First-principles data

* Th2Hg in #140: DFT (r2SCAN) ω_log (r2SCAN) 7.4 meV, clean-limit London penetration depth (r2SCAN) 63 nm, ξ_clean (r²SCAN) 294 nm, r2SCAN superconducting gap anisotropy on the Fermi surface 35 %, λ_ep⟨(ħω)²⟩ 41 meV²
* TlInS2-II in R-3m: r2SCAN+rVV10 theoretical E_g 0.9 eV [expt.: TlInS2 (layered, C2/c): band gap = 2.28 eV (fundamental absorption edge)]
* Heusler LuCu2In in #225, compare: mixture: RPBE against the same mixture E_RPBE(compound) − E_RPBE(competing-phase mixture) 33 meV atom⁻¹
* LiAl(SeO3)2 in #143: hybrid DFT (HSE06) theoretical minimum direct energy gap 6.66 eV
* AlB2-type TiB2 in #191: r2SCAN+rVV10 calculated density 4.54 g/cm³, energy relative to the most stable decomposition products -262 meV atom⁻¹, cohesion energy 6.97 eV/atom, density of states at the Fermi level 0.12 per eV per atom [expt.: density = 4.5 g/cm³ (hexagonal, hP3), cohesive energy = 6.53 eV per atom (hexagonal, atomization energy from thermochemical data at 298 K)]
* MgHfSb in #129: DFT (r2SCAN) calculated density 7.91 g/cm³, cohesion energy 4.06 eV/atom, density of states at the Fermi level 0.238 per eV per atom
* La2CoGaO6 in R-3, temperature: 300: Boltzmann equation in PET-OMat, on a structure that the potential relaxed and DFT didn't isotropic average of the lattice thermal conductivity κ_l at room temperature from MLP-based BTE calculations 2.18 W/m-K, MLIP-BTE lattice thermal conductivity κ_L in the best-conducting direction at room temperature 2.36 W/m-K, smallest eigenvalue of κ_lat (ML potential, phonon BTE, T = 300 K) 2.08 W/m-K, κ_L anisotropy (max/min) at room temperature from the phonon BTE with an ML potential 1.13, orientation-averaged phonon thermal conductivity at room temperature excluding phonon-isotope scattering (BTE with MLIP force constants) 2.18 W/m-K, mean ratio of phonon linewidth to phonon frequency at room temperature from the Boltzmann equation with MLIP force constants 4.4 %
* K2PtTe2 in #71, gap: HSE06: the Bethe-Salpeter equation (on r2SCAN's bands, from HSE06's gap) energy of the lowest optically active exciton (with E_g from HSE06) 2.18 eV